Calculated properties

Compound	Symmetry	System	observed	Method	Remark	Magnetic moment [μB/atom]
Co$_{4}$Ni (001) surface	No. 71	thickness t = 6.1 Å	-	GAM	-	1.6
Mn4AlSnC2	P-6m2	-	-	DFT-LDA	not the ground state	1.0
FeCo$_{3}$Ni$_{2}$	No. 156	-	-	HSE06 hybrid DFT	-	1.7
SrCrNiP2	I-4m2	(100) surface, 3.8 Å film	-	DFT-LDA	-	0.4
HfZrVN$_{3}$ (010) surface	No. 44	thickness t = 6.7 Å	-	r2SCAN meta-GGA	-	0.3
Sc$_{5}$IrIn$_{4}$ (110) surface	No. 123	thickness t = 8.9 Å	-	HSE06 hybrid DFT	doubtful: a missing or small moment may come from starting with too little spin, or none	0.0
YMnFeSi2	I-4m2	-	-	r2SCAN+SOC	-	0.6
Ti$_{3}$Co$_{5}$Al$_{2}$ (101) surface	No. 123	thickness t = 11.4 Å	-	GGA-PBEsol	-	0.2
Ba$_{3}$NiO$_{4}$	No. 167	-	-	GGA-PBEsol	-	0.2
NbMnIrAl (110) surface	No. 216	thickness t = 10.7 Å	-	GGA-PBEsol	-	0.3
MnNi$_{3}$Zn$_{2}$	No. 164	-	-	GGA-PBEsol	-	0.7
Rh$_{6}$CoPt$_{2}$ (100) surface	No. 12	thickness t = 10.8 Å	-	r2SCAN meta-GGA	-	0.7
CrIr (101) surface	No. 123	thickness t = 10.7 Å	-	WC	doubtful	0.2
Fe$_{13}$Ga$_{3}$	No. 38	-	-	r2SCAN meta-GGA	-	2.1
CoAgCu$_{5}$ (11$\bar{2}$0) surface	No. 160	thickness t = 3.9 Å	-	r2SCAN meta-GGA	-	0.3
K2OsBr6	C2/m	(001) surface, 17.8 Å film	-	vdW-DF-C09	-	0.2
Zr$_{3}$Mn$_{2}$Zn (110) surface	No. 123	thickness t = 6.8 Å	-	GGA-PBEsol	-	0.5
GdAg$_{2}$	No. 139	-	-	GGA-PBEsol	-	2.4
ZrMoO$_{4}$ (100) surface	No. 65	thickness t = 6.7 Å	-	HISS	-	0.3
CrPd3Cu3	P63/m	-	-	GAM	not the ground state	0.6
FePt$_{2}$Ni$_{6}$	No. 12	-	-	r2SCAN+rVV10	-	0.9
Mg$_{2}$Y$_{4}$MnCrB$_{2}$	No. 139	-	-	HSE06 hybrid DFT	-	0.5
L10 NiFe	No. 123	-	Fe0.5Ni0.5 (alloy, Fm-3m): saturation moment per atom = 1.56 μB (single crystal, 300 K, disordered, volume magnetization)	GGA-PBEsol	-	1.6
Fe$_{2}$Co$_{4}$CGe$_{2}$	-	thin film exposing the (101) face, parent-cubic {111} orientation, thickness of about 12 Å, with replacement of the outermost cobalt by rhodium	-	HSE06 hybrid DFT	-	1.0
MnPt4Co5	P4/m	-	-	DFT-LDA	-	1.2
CrCoB	No. 69	-	-	HSE06 hybrid DFT	-	0.7
Ba$_{2}$RhNi (11$\bar{2}$0) surface	No. 160	thickness t = 8.5 Å	-	r2SCAN meta-GGA	-	0.3
Li$_{9}$Mg$_{2}$CoO$_{3}$	No. 164	-	-	r2SCAN-L	-	0.1
FePd$_{4}$Co$_{4}$	No. 12	-	-	r2SCAN meta-GGA	-	1.4
RhCo$_{3}$ (311) surface	No. 221	thickness t = 5.4 Å	-	r2SCAN meta-GGA	-	1.8
ZrMnP	No. 62	-	net moment = 0.633 μB/atom (at 50 K, by magnetometry, on a single crystal)	HSE12	-	0.9
Mn$_{2}$Co$_{3}$Ge	No. 164	-	-	GAM	-	1.6